Computed values

At the r²SCAN level, LaVN2 (space group P4/mmm) shows a volume of 13.6 Å³/atom.

At the r²SCAN level, SrRhNiBiSb (space group Pma2) (2 + 2 superlattice) shows a volume of 22.3 Å³/atom.

At the HSE12s level, cubic Hf6PtPd (space group Pm-3, cubic) shows a volume of 19.9 Å³/atom.

According to WC, orthorhombic Ni2ZnHgGa2 (space group Pmmm, orthorhombic) (superlattice with a 1 + 1 repeat) has a volume of 15.9 Å³/atom.

At the HSE level, SnSb (space group Pmna) (2 + 2 superlattice) shows a volume of 28.0 Å³/atom. Measurements on SnSb (Fm-3m) find a volume of 28.79 Å³/atom (diffraction).

According to WC, anatase-type zirconium(IV) oxide has a volume of 14.1 Å³/atom. When ZrO2 (P21/c) is measured, the volume is 11.72 Å³/atom (diffraction).

At the r²SCAN level, monoclinic Mg2Cd2Hg2S4TeSe (space group Cm, monoclinic) (superlattice with a 2 + 2 repeat) shows a volume of 26.8 Å³/atom.

According to r²SCAN, Pd2Al (space group I4/mcm) has a volume of 14.8 Å³/atom.

According to GGA-PBEsol, orthorhombic Y2AlSn2 (space group Immm, orthorhombic) has a volume of 24.7 Å³/atom.

At the GGA-PBEsol level, cubic Y3ZnN (space group Pm-3m, cubic) shows a volume of 21.0 Å³/atom.

According to MACE-MPA-0 (machine-learned potential), cubic NbCo2Ga (space group Fm-3m, cubic) has a volume of 13.1 Å³/atom. When it is measured, the volume is 13.17 Å³/atom (diffraction).

According to r²SCAN, rhombohedral Ta2Rh2Cu2Ni3Pt3 (space group R3m, rhombohedral) (superlattice with a 1 + 1 repeat) has a volume of 13.9 Å³/atom.

According to GGA-PBEsol, Pt2Cu3Ag3 (space group R-3m) (1 + 1 superlattice) has a volume of 14.3 Å³/atom.

At the r²SCAN level, orthorhombic Hf2TaWSi2 (space group Pmn21, orthorhombic) (superlattice with a 2 + 2 repeat) shows a volume of 16.9 Å³/atom.

At the EAM (force field) level, orthorhombic Ti2Cu3Ag3 (space group Pmm2, orthorhombic) (superlattice with a 1 + 1 repeat) shows a volume of 15.7 Å³/atom.

At the GGA-PBEsol level, trigonal LaAgCdP2 (space group P3m1, trigonal) shows a volume of 21.6 Å³/atom.

According to Stillinger-Weber (force field), orthorhombic ZnHg2SSe2 (space group Cmc21, orthorhombic) has a volume of 25.2 Å³/atom.

According to r²SCAN, Ba2Au2GaSn (space group Pmc21) (1 + 1 superlattice) has a volume of 28.3 Å³/atom.

At the r²SCAN+rVV10 level, Cr3Sn (space group Pm-3n) shows a volume of 13.3 Å³/atom.

At the r²SCAN level, tetragonal PtNi4 (space group I4/m, tetragonal) shows a volume of 11.6 Å³/atom.

At the GGA-PBEsol level, cubic YHoGa4 (space group F-43m, cubic) (superlattice with a 1 + 1 repeat) shows a volume of 18.9 Å³/atom.

At the rVV10 level, tetragonal CuScS2 (space group I-42d, tetragonal) shows a volume of 21.4 Å³/atom. In experiments on CuScS2 (P3m1), the volume is 18.40 Å³/atom (diffraction).

At the HISS level, monoclinic NaLiTi2S4 (space group P21/m, monoclinic) (superlattice with a 2 + 2 repeat) shows a volume of 16.8 Å³/atom.

According to MS2, orthorhombic Sn2Sb2O4ICl (space group Amm2, orthorhombic) has a volume of 19.4 Å³/atom.

At the GGA-PBEsol level, tetragonal VCr2 (space group I4/mmm, tetragonal) shows a volume of 11.6 Å³/atom.

According to GGA-PBEsol, monoclinic Sc3BiSbTe (space group P2/m, monoclinic) (superlattice with a 1 + 1 repeat) has a volume of 25.0 Å³/atom.

At the r²SCAN level, tetragonal HfSc2Cu (space group P4/mmm, tetragonal) shows a volume of 20.1 Å³/atom.

At the PET-OMat-S (machine-learned potential) level, rhombohedral SmInTe2 (space group R-3m, rhombohedral) shows a volume of 35.4 Å³/atom.

According to AM05, WRh (space group Pmma) has a volume of 14.2 Å³/atom.

According to PET-OMat-S (machine-learned potential), orthorhombic Ba4SeSTe2 (space group Pmm2, orthorhombic) has a volume of 40.0 Å³/atom.

According to r²SCAN, Ru3AsP (space group P3m1) (3 + 3 superlattice) has a volume of 14.5 Å³/atom.

According to GGA-PBEsol, tetragonal HfFeZn2Ag2 (space group P-4m2, tetragonal) (superlattice with a 2 + 2 repeat) has a volume of 15.7 Å³/atom.